Compound, Symmetry, Case, Method, Remark, Result, measured
Pd6MnTa, No. 123, at 10 GPa, SevenNet-l3i5 (machine-learned potential), -, volume 14.7 Å³ per atom, -
TaYN2, No. 194, -, MACE-MPA-0 (machine-learned potential), -, volume 12.0 Å³ per atom, -
Rb2TeO2F4, No. 87, -1.5% axial strain in the [100] direction, HSE06, -, lattice constant c 10.04 Å; density 3.766 g/cm³; mean distance to the nearest neighbour 2.123 Å; shortest distance from Te to its first shell of neighbours 1.801 Å; longest distance from Te to its first shell of neighbours 1.935 Å; mean transverse strain 0.444 %, -
MgSrF4, No. 63, -, PBEsol, -, volume 13.6 Å³ per atom, "MgSrF4 (P21): volume 13.20 Å³/atom (150 K, diffraction)"
FeRbCl3, No. 221, -1.5% axial strain in the [001] direction, PBEsol, -, magnetic moment 0.00 μB per atom, -
In3CuSb2Te2, No. 115, -, r2SCAN, -, volume 32.8 Å³ per atom, -
wolframite-type MoMnO4, No. 13, at the lattice parameters of MgMoO4, HSE06, -, largest spin moment on one atom 4.468 μB; median energy of the optical transitions 4.856 eV, -
Au3Ag5, No. 123, at the lattice parameters of Ag5Cu3, SOGGA11, -, density of states within about 0.2 eV of the Fermi level 0.282 states/eV per atom, -
ordered IrIn0.2Al0.8, No. 123, -, PET-OMAD-S (machine-learned potential), -, formation energy -0.75 eV per atom, -
CuCo3W2, No. 166, at the lattice parameters of Nb2Co3Cu, PBEsol+DMFT, -, largest lasting moment of a d shell in the paramagnet 0.428 μB; largest instantaneous moment of a d shell 1.536 μB; mass enhancement of the quasiparticles 1.469, -
AuPF6, No. 15, -, SevenNet-0 (machine-learned potential), doubtful: it relaxed to a cell whose proportions differ from the given one's by over 8%, lowest optical phonon at the zone centre (negative if imaginary) 10.81 cm⁻¹, -
In4SiO8, No. 12, -, HSE06, -, theoretical band gap 2.79 eV, -